LiLu(NO3)4 (P1), (012) surface
functional: r2SCAN
E_surf: 0.08 J/m2

Li6 Si1 Ti1 (P-4m2)
functional: r2SCAN
D_calc: 1.26 g/cm^3
energy above the convex hull of competing phases: 41 meV atom⁻¹
atomization energy per atom: 2.53 eV/atom
Fermi-level density of states: 0.45 per eV per atom

C10 F6 N2 Se1 (P21)
functional: r²SCAN+D4
bulk modulus B0: 14 GPa

ordered Sr0.8Ca0.2FeO3 (P4/m)
functional: r2SCAN
net magnetic moment μ: 0.77 μB/atom

Hf1 Mg4 N4 (P1)
functional: r2SCAN
heat of formation: -1.18 eV/atom

La6 O10 (C2/m)
functional: r2SCAN
D_calc: 6.32 g/cm^3
energy above the convex hull of competing phases: 23 meV atom⁻¹
atomization energy per atom: 6.71 eV/atom

(211)-oriented CsCl-type MnZn surface
functional: r2SCAN
workfunction: 4.33 eV

In2WO7 (P-1)
functional: r²SCAN+rVV10
cell volume per atom: 12.6 Å^3/atom

Mo5NiP2 (P1), no spin
functional: r²SCAN+rVV10
D_calc: 9.03 g/cm^3
atomization energy per atom: 5.63 eV/atom
Fermi-level density of states: 0.564 per eV per atom

Co9 Lu5 Mn1 Si2 Zr1 (P3m1), double counting: fixed, bands: pbesol, kelvin: 600
functional: PBEsol+DMFT at 600 K with a fixed double counting
minimum of the magnetic-ion character at the VBM and at the CBM (DMFT, 0 if gapless or if the gap is set by a wide band): 0.00 %

(411)-oriented Hf3 P4 surface (I-43d)
functional: r2SCAN
E_surf: 1.15 J/m2

Mn5S8 (C2/m)
functional: r²SCAN+rVV10
remark: the magnetic order is undecided
net magnetic moment μ: 0.69 μB/atom

In1 N2 Ta2 (Amm2)
functional: r2SCAN
D_calc: 12.28 g/cm^3
energy above the convex hull of competing phases: 565 meV atom⁻¹
atomization energy per atom: 6.10 eV/atom
Fermi-level density of states: 0.42 per eV per atom

Co3 Fe1 Mg1 Y1 (R3m)
functional: r2SCAN
net magnetic moment μ: 1.08 μB/atom

ZrVSi (P4/nmm)
functional: r2SCAN
cell volume per atom: 16.3 Å^3/atom
experiment: volume 16.41 Å³/atom (diffraction)

Cs1 O3 P1 (Pbcm)
functional: r²SCAN0
net magnetic moment μ: 0.00 μB/atom